| Formula | Symmetry | System | Functional | Result | observed |
|---|---|---|---|---|---|
| ordered Sn₀.₂₅Ge₀.₅Si₀.₂₅ | I-42d | - | r2SCAN with the gap of HSE06, with independent particles | 193 nm k value of the film 2.65; n_film(193 nm) 0.96 | - |
| Al7 Cu2 Y3 | R-3m | - | DFT (r2SCAN) | volume 18.3 A^3/atom | - |
| ScPtAl | Pnma | - | DFT (r2SCAN) | volume 17.4 A^3/atom | - |
| γ-Ca2SiO4 | Pnma | - | derived from AMSET without the carriers' screening of phonons (r2SCAN's bands fitted to HSE06's, with spin-orbit coupling), and from the phonons' Boltzmann equation (r2SCAN) | maximum n-type thermoelectric figure of merit at 900 K (κ_L scaled from 300 K) 0.056 | - |
| Cu2FeSnS4 | I-42m | - | DFT (r2SCAN) | formation energy from the elements -0.48 eV/atom | formation enthalpy = -417.3 kJ/mol (298.15 K, calorimetry of reaction from binary sulfides) |
| O8 Ta2 Zn3 | C2/c | - | DFT (r2SCAN) | ε_∞ (r2SCAN) 4.16 | - |
| Sn2 Te3 Tl1 | Immm | - | r2SCAN+rVV10 | unscreened plasma frequency along a 3.35 eV; plasma frequency for light polarized along b 5.27 eV; unscreened plasma frequency along c 3.50 eV; free-carrier plasma frequency along the direction where it is highest 5.27 eV | - |
| LuWO4 | P2/c | - | hybrid DFT (HSE06) | calculated E_g (direct) 1.68 eV; ρ_calc 9.91 g/cc; energy above the convex hull of competing phases 85 meV/atom | - |
| tetragonal spinel manganese orthotitanate | - | - | r2SCAN+U | energy gain ΔE of the spin-spiral (SS) state vs. the lowest collinear state 0.0 meV per magnetic atom; spin-spiral rotation angle per unit length 0 ° per nm; spin-spiral turn angle between the closest neighbors that turn, measured from collinear alignment 0.00 deg; portion of the energy cost of twisting the magnetic order offset by frustrated couplings 50 % | - |
| Si5 V6 | Ibam | - | DFT (r2SCAN) | G-modulus 131 GPa; Young's modulus of elasticity 316 GPa | - |
| Nb4 O10 Sr1 | P1 | - | hybrid DFT (HSE06) | calculated E_g (direct) 0.97 eV | - |
| OsSn | P213 | temperature: 300 | hybrid DFT (HSE06) | maximum directional lattice thermal conductivity κ_lat at T = 300 K (BTE with HSE06 force constants) 5.70 W m-1 K-1; mean phonon thermal conductivity κ_ph at 300 K for isotopically pure material (Boltzmann transport, HSE06) 5.77 W m-1 K-1; τ_4ph⁻¹/τ_tot⁻¹ for heat-carrying phonons at T = 300 K (HSE06, Boltzmann equation) 3.9 %; thermal-conductivity-weighted median phonon mean free path at 300 K from HSE06 BTE calculations 31.4 nm; lattice thermal conductivity κ_a at 300 K (Boltzmann transport, HSE06 hybrid functional) 5.70 W m-1 K-1; HSE06-BTE κ_l ∥ b at 300 K 5.70 W m-1 K-1 | - |